First-principles data

monoclinic Al6CuNi3Co2 [Cm, #8] by PBE => volume 12 Å³ per atom
trigonal titanium dioxide (TiO2) [P3_121, #152] by PET-OMAD-S+D3(BJ) (machine-learned potential) => volume 17 Å³ per atom [observed: TiO2 (P42/mnm): volume 10.41 Å³/atom (diffraction)]
rhombohedral Sn2ZnMg3O8 [R-3m, #166] by PET-OMat-S (machine-learned potential) => volume 12 Å³ per atom
hexagonal SbVSe4 [P-6m2, #187], +2% biaxial strain parallel to (11-20) by PBE+D3(BJ) => volume 23 Å³ per atom
rhombohedral Ni3Cr [R-3m, #166] by MEAM (force field) => volume 11 Å³ per atom
monoclinic antimony arsenide (SbAs) [P2_1/m, #11] by PBEsol => volume 26 Å³ per atom [observed: SbAs (R-3m): volume 25.35 Å³/atom (diffraction)]
cubic NiLuP [F-43m, #216] by PBE => volume 17 Å³ per atom
Mg6LuHf [P-6m2] by PET-OMAD-S (machine-learned potential) => volume 22 Å³ per atom
rhombohedral AlGaPSb [R3m, #160], -1.5% biaxial strain parallel to (10-10) by PET-OMat-S (machine-learned potential) => volume 25 Å³ per atom
gray tin (tin) by GFN1-xTB (tight binding) => volume 34 Å³ per atom [observed: volume 34.19 Å³/atom (diffraction)]
trigonal ZnCdSSe [P3m1, #156] by PET-OMAD-S (machine-learned potential) => volume 23 Å³ per atom
LaRu2Ge2 [I4/mmm], -1% biaxial strain in the (110) plane by PBEsol => volume 18 Å³ per atom
monoclinic Ge2SeTe [Cm, #8], -1% biaxial strain parallel to (010) by r2SCAN => volume 25 Å³ per atom
rhombohedral Ni2Co2RuSi10 [R3m, #160], under an applied pressure of 4.5 GPa by PBEsol => volume 13 Å³ per atom
Ba2LaTaO6 [C2/m] by PBE => volume 17 Å³ per atom
trigonal PdPtK4C4 [P-3m1, #164] by PET-OMat-S (machine-learned potential) => volume 25 Å³ per atom